DFT results

When YRu3SnSi (P-6m2) (+3.6% biaxial strain in the (0001) plane) is calculated with r2SCAN, the net magnetic moment is 0.21 μB/atom.
We ran LDA on Na2TaNbO6 (sodium tantalum niobium oxide) (P4/mmm, #123) and found that its volume is 12.0 Å³/atom.
When alpha-quartz SiO2 (P3221) (+0.8% biaxial strain in the (0001) plane) is calculated with SCAN (remark: doubtful: it includes the strain energy of another functional's geometry), the energy relative to the unstrained cell is -1.201 meV/atom.
We ran PBE on In2BPSb2 (Imm2, #44) (remark: doubtful) and found that its density of states within about 0.2 eV of the Fermi level is 0.145 states/eV per atom.
When B2 MnZn (Pm-3m) (-1.6% biaxial strain in the (001) plane) is calculated with PBE, the volume is 13.8 Å³/atom. In the lab, unstrained MnZn (Pm-3m) shows a volume of 14.47 Å³/atom (diffraction).
We ran LDA on WMoTe4 (tungsten molybdenum telluride) (P-6m2, #187) (remark: doubtful: it includes the strain energy of another functional's geometry) and found that its energy relative to the P-3m1 order is -0.124 meV/atom.
We ran PBE+D3(BJ) on WTiMo2S8 (tungsten titanium molybdenum sulfide) (Pm, #6) and found that its calculated band gap is 0.00 eV.
We ran HSE06 on Ca2SnVO6 (calcium tin vanadium oxide) (P4/mmm, #123) (remark: doubtful) and found that its largest spin moment on one atom is 0.771 μB.
When PtCu intermetallic (C2, #5) is calculated with LDA (remark: doubtful: it includes the strain energy of another functional's geometry), the energy relative to the R-3m order is 61.12 meV/atom.
When BaCdPF (P4/nmm, #129) ((001) plane strained biaxially by +4.5%) is calculated with LDA (remark: doubtful), the mean electronic relative permittivity is 8.109 and the long-wavelength refractive index (mean over directions) is 2.848.
We ran r2SCAN+D3(BJ) on SnF2Br2 (Cmmm, #65) ((010) plane strained biaxially by +2.4%) and found that its mean in-plane stress, positive in tension is 2.632 GPa.
When CsRbCl2 (cesium rubidium chloride) (P4/mmm, #123) (under biaxial strain of +2% in the (001) plane, other dimensions fixed) is calculated with RPBE, the calculated smallest direct gap is 4.969 eV.
When Bi2Ru2O7 (Fd-3m) (-0.5% biaxial strain in the (110) plane) is calculated with r2SCAN, the density is 8.969 g/cm³, the mean distance to the nearest neighbour is 2.051 Å, the shortest distance from Ru to its first shell of neighbours is 1.984 Å, the longest distance from Ru to its first shell of neighbours is 1.994 Å and the strain normal to the (110) plane is 0.381 %.
We ran PBEsol on MoRu intermetallic (P-6m2, #187) ((0001) plane strained biaxially by -0.8%) and found that its density of states within about 0.2 eV of the Fermi level is 0.852 states/eV per atom, its mean Fermi velocity is 5.339 10⁵ m/s, its energy relative to the unstrained cell is 3.692 meV/atom and its mean in-plane stress, positive in tension is -5.298 GPa.
We ran LAK on MoReS3Te (P3m1, #156) and found that its density of states within about 0.2 eV of the Fermi level is 0.255 states/eV per atom, its spin polarisation near the Fermi level is 78.99 % and its largest spin moment on one atom is 1.050 μB.
We ran PBE on B1 NbC and found that its density of states at the Fermi level is 0.376 states/eV per atom and its mean Fermi velocity is 8.018 10⁵ m/s.
We ran GW (G0W0@PBE) on Zn2SSe (P-4m2, #115) and found that its calculated smallest direct gap is 2.538 eV.
When Hf2WTiO8 (hafnium tungsten titanium oxide) (C2/m, #12) is calculated with PET-MAD-S 1.6 (machine-learned potential) (remark: without LO-TO splitting), the highest zone-center phonon frequency is 746 cm-1.
We ran PBEsol on a sheet of Sn3C5 (remark: doubtful) and found that its electron affinity is 4.12 eV.
When Mg4As2S (P3m1) (P3m1 order with 50% unlike pairs) is calculated with PBEsol, the density is 2.471 g/cm³ and the mean distance to the nearest neighbour is 2.463 Å.
We ran r2SCAN on HfTiNbN3 (hafnium titanium niobium nitride) (P3m1, #156) and found that its density of states within about 0.2 eV of the Fermi level is 0.361 states/eV per atom.
When Cd5SSe4 (R3m) (+2% biaxial strain in the (001) plane) is calculated with PBEsol, the strain normal to the (001) plane is -1.776 %.
When a free-standing 2D crystal of TiSnS4 (titanium tin sulfide) (uniaxial strain of +1.5% parallel to the shortest primitive vector) is calculated with PBEsol (remark: doubtful: the gap is so narrow that the bands may be crossed or inverted), the calculated band gap is 0.12 eV.
We ran rev-vdW-DF2 on Ge8SSe7 (Pm) (+1.5% biaxial strain in the (001) plane) and found that its hole mass (harmonic mean over directions) is 0.456 m_e, its energy relative to the unstrained cell is 2.856 meV/atom and its mean in-plane stress, positive in tension is 1.326 GPa.
We ran PBEsol on Fe3Co2Mn intermetallic (P-3m1, #164) and found that its lattice constant a is 3.960 Å, its lattice constant c is 4.846 Å, its density is 8.585 g/cm³, its mean distance to the nearest neighbour is 2.420 Å, its shortest distance from Co to its first shell of neighbours is 2.418 Å and its longest distance from Co to its first shell of neighbours is 2.428 Å.
We ran PBEsol on Sc2InAlO6 (R3) (+1% biaxial strain in the (0001) plane) and found that its volume is 11.1 Å³/atom.
When Nd2MnO4 (I4/mmm) (on the lattice of Nd2CuO4) is calculated with PBE (remark: doubtful: differences from other cells or methods may come from unequal k-meshes, smearings or other settings), the largest spin moment on one atom is 2.871 μB.
We ran PBE on Cd2BiCl (P-6m2) (remark: without LO-TO splitting) and found that its highest zone-center phonon frequency is 130 cm-1.
When W2Mo3 intermetallic (R-3m, #166) (at 2.5 gigapascals) is calculated with PBEsol, the volume is 15.7 Å³/atom.
We ran CHGNet 0.3.0 (machine-learned potential) on CdSnO2 (cadmium tin oxide) (I4mm, #107) (remark: doubtful: it relaxed to a cell whose proportions differ from the given one's by over 8%) and found that its elastic constant C11 is 56.80 GPa, its elastic constant C12 is 38.86 GPa, its elastic constant C13 is 3.14 GPa, its elastic constant C33 is 8.68 GPa and its elastic constant C44 is -4.36 GPa.
When Ga3AlP4 (gallium aluminum phosphide) (Pmm2, #25) is calculated with PBE, the calculated smallest direct gap is 1.697 eV.
We ran PBEsol on ScGaB2N4 (Amm2, #38) and found that its density is 4.460 g/cm³, its mean distance to the nearest neighbour is 1.716 Å, its lattice constant a is 2.865 Å, its lattice constant b is 5.654 Å, its lattice constant c is 8.840 Å and its mean distance from the Sc site to its 4 nearest neighbours is 1.999 Å.